RbNpTeSe in R3m by r²SCAN+rVV10 -> electrons per atom (filled shells, Rb 4p) 6.0, band centre from the valence band top (filled shells, Rb 4p) -11.95 eV, electrons per atom (filled shells, Np 6d) 1.9, electrons per atom (filled shells, Np 5f) 4.2, band centre from the valence band top (filled shells, Np 5f) -0.74 eV, electrons per atom (filled shells, Te 5s) 1.7
gamma-GaSe in R3m by r²SCAN+rVV10 -> bulk modulus 32 GPa; vs experiment: GaSe (P-6m2): bulk modulus 34 GPa (give or take 2, by compression)
Cs₂TlInBr₆ in P2₁/c by r²SCAN+rVV10 -> energy of formation -1.45 eV/atom
Ca2Pd2Al in Immm by r2SCAN -> electrons per atom (filled shells, Pd 4d) 9.5, band centre from the Fermi level (filled shells, Pd 4d) -3.34 eV, electrons per atom (filled shells, Al 3p) 2.6, band centre from the Fermi level (filled shells, Al 3p) -2.50 eV
MgHf₂Ir₂ in P4/mbm by r2SCAN -> electrons per atom (filled shells, Hf 5d) 3.1, band centre from the Fermi level (filled shells, Hf 5d) -2.94 eV, electrons per atom (filled shells, Ir 5d) 8.0, band centre from the Fermi level (filled shells, Ir 5d) -3.14 eV
cubic chromium nitride by r2SCAN -> shear modulus 194 GPa, Young's modulus 468 GPa, Poisson ratio 0.21, density 6.17 g/cm³, hydrostatic bulk modulus 268 GPa, universal anisotropy index 0.26; vs experiment: Young's modulus 400 GPa (298 K), density 6.14 g/cm³ (cubic, theoretical density), bulk modulus 257 GPa (powder, 300 K, synchrotron X-ray diffraction in a large-volume press); CrN (Fm-3m): Poisson's ratio 0.22 (film)
CaIr₃P₂ in C2/m, Ir-193 Moessbauer spectrometry by r2SCAN -> mean isomer shift against Ir metal -0.59 mm/s
RbCa₂GaO₄ in Cmcm by r²SCAN + spin-orbit coupling -> valence spin splitting 0.00 meV, valence spin splitting coefficient α 0.00 eV Å, conduction spin splitting 0.00 meV, conduction spin splitting coefficient α 0.00 eV Å
monoclinic europium molybdate by r2SCAN -> energy above hull 0.0 meV/atom, cohesive energy 5.77 eV/atom, density 5.50 g/cm³
Ba₆Sn₂NS in Fm3̄m by r²SCAN+rVV10 -> interband ε2 (0.5 eV) 8.3, interband ε2 (0.75 eV) 3.1, interband ε2 (1 eV) 0.90, interband ε2 (1.25 eV) 3.0, interband ε2 (1.5 eV) 5.3, interband ε2 (2 eV) 8.0
BaGa₇ in C2/m by r2SCAN -> width of hyperbolic range 0.00 eV, mean interband ε2 from 800 to 2500 nm 56
CdV₂O₄ in I4₁/a by r²SCAN+U shifted to the HSE06 gap -> refractive index at 589 nm (across c) 2.17, refractive index at 589 nm (along c) 2.27
Ge₂Ta₂O₇ in Cmc2₁ by HSE06 -> computed band gap 2.97 eV
RbK₂OsO₄ in I4̄m2 by r2SCAN -> cohesive energy with spin-orbit coupling 4.22 eV/atom
cubic thulium(III) oxide by r2SCAN (remark: 4f levels left out) -> computed least direct gap 4.65 eV; vs experiment: band gap 5.4 eV
SrLaCu₂Si₂ in P3̄m1 by r2SCAN -> states at the Fermi level 0.30 per eV per atom
Ruddlesden–Popper Na₂Eu₂Ti₃O₁₀ by r2SCAN -> site moments (Eu) 6.16 μB
PbReO₄Cl in Pmn2₁ by r2SCAN -> field gradient Vzz (Pb) -10.7 ×10²¹ V/m², field gradient's asymmetry (Pb) 0.77, field gradient Vzz (Re) 15.0 ×10²¹ V/m², field gradient's asymmetry (Re) 0.27, quadrupole coupling size (Re) 704 MHz, highest NQR line (Re) 208 MHz
SrEu(OH)₂Br₂ in Cm by r2SCAN -> magnetisation 0.53 T
Cs3RbHg2Cl8 in P-3m1 by r²SCAN+rVV10 -> electrons per atom (filled shells, Cs 5p) 6.0, band centre from the valence band top (filled shells, Cs 5p) -6.44 eV, electrons per atom (filled shells, Rb 4p) 6.0, band centre from the valence band top (filled shells, Rb 4p) -8.55 eV, electrons per atom (filled shells, Hg 5d) 10, band centre from the valence band top (filled shells, Hg 5d) -4.94 eV
MoFe₂Ni in P4/mmm by r2SCAN -> bulk modulus 200 GPa
ordered ScAs₀.₂P₀.₈ in I4/m by r2SCAN -> interband ε2 (3 eV) 12, interband ε2 (5 eV) 11
BaAuGa₂Sn in I4mm by r2SCAN -> interband ε2 (3 eV) 15, interband ε2 (5 eV) 5.8
C₁₅H₁₂N₂O₂ in P1̄ by r²SCAN+rVV10 -> volume 9.4 Å³/atom